Calculated properties

Crystal & Symmetry & System & measured & Functional & Remark & ΔEf [eV per atom] \\
\hline
Cu2F3 & R-3c & - & - & r2SCAN & doubtful: it includes the strain energy of another functional's geometry & -1.50 \\
Pb2CGe & P-4m2 & - & - & LAK & doubtful: it includes the strain energy of another functional's geometry & 1.01 \\
TaSiGe2 & P-4m2, no. 115 & - & - & r2SCAN & - & 0.63 \\
AsGaY2N4 & Pm, no. 6 & - & - & PBE & doubtful: it includes the strain energy of another functional's geometry & -0.65 \\
HfSiC2 & P63mc, no. 186 & - & - & PBE & - & -0.13 \\
ScGaAl2O6 (scandium gallium aluminum oxide) & R3, no. 146 & - & - & PBEsol & - & -2.94 \\
Cd2AsCl & R-3m, no. 166 & - & - & MACE-MPA-0 (machine-learned potential) & - & -0.40 \\
PbO & Fm-3m & - & PbO (α, red, tetragonal, P4/nmm): formation enthalpy = -218.99 kJ/mol, or -1.1348 eV/atom (298.15 K) & LDA & - & -1.15 \\
Mg2Pb3S4Se & Imm2, no. 44 & - & - & PBEsol & - & -0.82 \\
Mo5B2Si & I4/mcm & - & - & WC & doubtful: it includes the strain energy of another functional's geometry & -0.44 \\
ordered ScGa0.5Al0.5S3 & Cm, no. 8 & - & - & LDA & - & -1.51 \\
Li2ClBr & Amm2 & - & - & PBEsol & - & -1.69 \\
ordered Sc0.25Ga0.5Al0.25N & P3m1, no. 156 & - & - & PBE & doubtful: it includes the strain energy of another functional's geometry & -0.97 \\
YCr9Si2 (yttrium chromium silicide) & I41/amd, no. 141 & - & - & PBE & - & -0.01 \\
Au3Cu5O4 (gold copper oxide) & C2, no. 5 & - & - & SevenNet-l3i5 (machine-learned potential) & - & -0.27 \\
MnFeB2 (manganese iron boride) & P21/m, no. 11 & - & - & PBEsol & - & -0.51 \\
LaIrNiAs2 (lanthanum iridium nickel arsenide) & P3221, no. 154 & - & - & PBE & - & -0.74 \\
intermetallic ThFe2 & Fd-3m, no. 227 & - & - & PET-OMat-S (machine-learned potential) & - & -0.01 \\
Al2InN3 (aluminum indium nitride) & Immm, no. 71 & - & - & SevenNet-0+D3(BJ) (machine-learned potential) & - & -0.73 \\
intermetallic AuAl & Pm-3m, no. 221 & - & AuAl (phase not stated): formation enthalpy = -0.401 eV/atom (298 K) & r2SCAN & - & -0.24 \\
PbMg2SeTe2 & Imm2, no. 44 & - & - & LDA & doubtful: it includes the strain energy of another functional's geometry & -0.63 \\
NaScPBr & R3m, no. 160 & - & - & MACE-MPA-0 (machine-learned potential) & - & -1.31 \\
BiNbTe4 (bismuth niobium telluride) & P21/m, no. 11 & - & - & rev-vdW-DF2 & doubtful: it includes the strain energy of another functional's geometry & -0.17 \\
AlNbO4 (aluminum niobium oxide) & P-4m2, no. 115 & - & - & PW91 & doubtful: it includes the strain energy of another functional's geometry & -2.69 \\
Al4C2Sn & R3m, no. 160 & - & - & SCAN & doubtful: it includes the strain energy of another functional's geometry & 0.03 \\
Pb2ZrSnO6 (lead zirconium tin oxide) & P4/mmm, no. 123 & - & - & PW91 & doubtful: it includes the strain energy of another functional's geometry & -1.93 \\
TiSn2S4Se2 & - & freestanding sheet & - & PW91 & doubtful: it includes the strain energy of another functional's geometry & -0.62 \\
ScInGa2O6 (scandium indium gallium oxide) & Cm, no. 8 & - & - & SevenNet-l3i5 (machine-learned potential) & - & -2.11 \\
HfNbSn2O8 (hafnium niobium tin oxide) & P-4m2, no. 115 & - & - & LDA & doubtful: it includes the strain energy of another functional's geometry & -2.65 \\
LiAlO2 (lithium aluminum oxide) & P3m1, no. 156 & - & LiAlO2 (P41212): formation enthalpy = -1190 kJ/mol (298 K, Kubaschewski's thermochemical tables) & PBE+D3(BJ) & doubtful: it includes the strain energy of another functional's geometry & -2.54 \\
GaAl4As4Bi & R3m, no. 160 & - & - & revPBE+D3(BJ) & doubtful: it includes the strain energy of another functional's geometry & -0.21 \\
ordered RuPtGe0.5Si1.5 & Pm, no. 6 & - & - & PBE & - & -0.59 \\